intermetallic Rh3Al5 (P-6m2) by DFT-HSE06 -> calculated bandgap energy 0.00 eV
K4InI3Br2 (C2/m), +3% uniaxial strain along [010] by DFT-PBEsol (remark: without LO-TO splitting) -> highest optical phonon frequency at Γ 126 cm⁻¹
LaZnSi (lanthanum zinc silicide) (P63/mmc) by DFT-r2SCAN -> elastic stiffness c33 130.0 GPa, elastic stiffness c44 60.91 GPa, Poisson's ratio (Hill) 0.195, longitudinal acoustic velocity (polycrystalline average) 5.362 km/s, v_t (polycrystal) 3.299 km/s, Debye temperature from elastic constants 383.7 K
CaPb2F6 (Immm) by DFT-r2SCAN -> ΔE_f -3.11 eV atom⁻¹
RbKNaSb (rubidium potassium sodium antimonide) (P63mc) by DFT (LDA) -> electron band mass 0.12 m₀
pseudocubic Si3P4 (P-43m) by MACE-MPA-0+D3(BJ) (machine-learned potential) -> bulk modulus B 92 GPa
copper chromium diselenide (R3m), under an applied pressure of 15 GPa by DFT-PBEsol -> net magnetization 0.69 μB per atom
Sr2SbSnBi (P21/m) by rMS-RPBEl (remark: doubtful: it includes the strain energy of another functional's geometry) -> ΔE_f -0.60 eV atom⁻¹
Zn2PN3 (Cmc21), -2% uniaxial strain along [100] by DFT-PBEsol -> volume 10.3 Å3/atom
MgCd2ZnS4 (magnesium cadmium zinc sulfide) (Pm) by MACE-MPA-0 (machine-learned potential) -> ΔE_f -0.88 eV atom⁻¹
NaTlS5 (Cm) by HLE16 (remark: doubtful) -> harmonic mean of the directional hole effective masses 1.714 m₀
arsenopyrite-type RuSbTe (P21/c) by DFT-r2SCAN -> volume 22.4 Å3/atom
aluminium arsenate (P21) by MACE-MPA-0 (machine-learned potential) -> volume 17.8 Å3/atom [lab value: AlAsO4 (P3121): volume 13.66 Å³/atom (diffraction)]
L12 CrPt3 by DFT-PBEsol (remark: without LO-TO splitting) -> highest optical phonon frequency at Γ 208 cm⁻¹
CaRuCdH6 (calcium ruthenium cadmium hydride) (Cm) by rev-vdW-DF2 (remark: doubtful) -> electron band mass 0.76 m₀
intermetallic TiIr (Cmmm), +0.75% equibiaxial strain in (001) by DFT-HSE06 -> calculated bandgap energy 0.00 eV [lab value: unstrained TiIr (phase not stated): band gap 0 eV (a metal, no gap)]